1. SrIrSi (P213): DFT-r2SCAN nearest-neighbour Ir–Si distance 2.33 angstrom, nearest-neighbour Sr–Ir distance 3.05 angstrom
2. Ba2MgCu3Sn4 (P-4m2): DFT-r2SCAN nearest-neighbour Cu–Sn distance 2.69 angstrom, nearest-neighbour Mg–Sn distance 2.82 angstrom, nearest-neighbour Ba–Sn distance 3.54 angstrom
3. CsAgMoCl6 (P312): r2SCAN+U+rVV10 computed Eg (direct) 0.29 eV
4. RuZn3 (Pm-3m): DFT-r2SCAN ⟨V_Bader⟩(Ru) 17.1 Å³, ⟨V_Bader⟩(Zn) 12.1 Å³
5. Ca2LuSe3 (P-3m1): DFT-r2SCAN unscreened Drude plasma energy 3.41 eV, lowest of the three principal unscreened plasma energies 1.77 eV, energy of the lowest-lying plasmon 1.75 eV, interband absorption edge 0.78 eV, spectral width of the transmission window above the plasmon 1.71 eV, percentage of solar radiation absorbed by an opaque slab 62 %
6. MnRh2Al8 (Immm): DFT-r2SCAN worst-axis ρ0λ 68.7 ×10⁻¹⁶ Ω m²
7. Ni3CoSe8 (C2/m): r2SCAN+rVV10 total magnetic moment per atom 0.00 μB per atom
8. CoPt3O6 (Cmmm): r2SCAN+U n-type DOS effective mass 3.8 m₀, Nc at 300 K 1.9e+20 cm^-3, separation between the lowest conduction band and the next one of the same spin 0.05 eV, effective mass (holes) 0.82 m₀, DOS effective mass m*_DOS (holes) 5.5 m₀, effective density of states in the valence band at 300 K 3.2e+20 cm^-3
9. Zr4Ru7P6 (Im-3m): DFT-r2SCAN V/N 14.7 Å3/atom
10. La3Zn7Ga4 (C2/m): DFT-r2SCAN mean Bader charge on lanthanum atoms 1.40 e, mean Bader charge on zinc atoms -0.27 e, mean Bader charge on gallium atoms -0.58 e
11. HfPd9Te2 (P4/mmm): DFT-r2SCAN Fermi-level density of states g(EF) in the presence of SOC 0.59 per eV per atom
12. Tl2Y2UTe6 (C2/m): r2SCAN+rVV10 unsigned on-site spin magnetic moment (U, w/ SOC) 2.04 μB
13. Ca2Au4InGa3 (P-4m2): DFT-r2SCAN hyperbolic bandwidth 0.00 eV, absorptive part ε2 of the interband dielectric function averaged from 800 to 2500 nm 38
14. Ca3SiO (Pnma): DFT-HSE06 computed bandgap energy 0.61 eV [expt.: band gap 0.87 eV (powder, diffuse reflectance)]
15. Sr3LaCr2Mo2O12 (Pm): r2SCAN+U ⟨V_Bader⟩(Sr) 15.6 Å³, ⟨V_Bader⟩(La) 17.4 Å³, ⟨V_Bader⟩(Cr) 7.4 Å³, ⟨V_Bader⟩(Mo) 9.5 Å³, ⟨V_Bader⟩(O) 12.1 Å³
16. beryllium telluride (R-3m): r2SCAN with spin–orbit coupling spin splitting of the valence band 0.00 meV, linear-in-k valence-band spin-splitting parameter 0.00 eV Å, spin-splitting energy ΔE (CB) 0.00 meV, conduction-band spin-splitting constant α 0.00 eV Å
17. K2ZrSnTe4 (P2/m): r2SCAN+rVV10 absorptive part of the interband relative permittivity at 3 eV 3.9, absorptive part of the interband relative permittivity at 5 eV 9.8
18. KCeAgSe3 (P21/m): r2SCAN+rVV10 shifted to the HSE06 gap long-wavelength refractive index 2.66, high-frequency dielectric constant 7.06, index of refraction at 589 nm 3.06, static electronic birefringence 0.437, Δn at 589 nm 0.559, E_onset (direct absorption, α = 1/μm) 1.15 eV
19. MgPdO3 (R3c): DFT-r2SCAN shear modulus 96.7 GPa, modulus of elasticity in tension 247 GPa, Poisson's coefficient ν 0.28, ρ_calc 5.74 g/cm^3, bulk modulus B 186 GPa, AU 0.47
20. C24H26N4O14 (P-1): r2SCAN+rVV10 shifted to the HSE06 gap principal refractive index at 589 nm (axis inclined 20° to c) 1.54, n (λ = 589 nm, E at 26° to a) 1.89, index of refraction at 589 nm along a principal axis tilted 30° from b 1.93
21. Ca2AuZn3Al4 (P-4m2): DFT-r2SCAN N_3d(EF) of Ca in states/(eV·Ca atom) 0.38, N_5d(EF) of Au in states/(eV·Au atom) 0.10, N_3d(EF) of Zn in states/(eV·Zn atom) 0.011, N_3p(EF) of Al in states/(eV·Al atom) 0.45
22. BaSiB2Se6 (P1): r2SCAN shifted to the HSE06 gap long-wavelength refractive index 2.53, high-frequency dielectric constant 6.39, index of refraction at 589 nm 2.67, static electronic birefringence 0.074, Δn at 589 nm 0.098, Vd 14
23. C5H6N10O (P-1): r2SCAN+rVV10 band gap pressure coefficient -61.8 meV/GPa, computed derivative of the band gap with respect to ln V 1.22 eV, computed V(∂Eg^dir/∂V) 1.20 eV, bulk modulus B 19.7 GPa
24. CsReO2Cl4 (P21/c): r2SCAN shifted to the HSE06 gap real part of the refractive index for E ∥ b at 589 nm 2.02, real part of the refractive index for E ∥ a at 589 nm 2.07, RI at 589 nm (along c) 2.11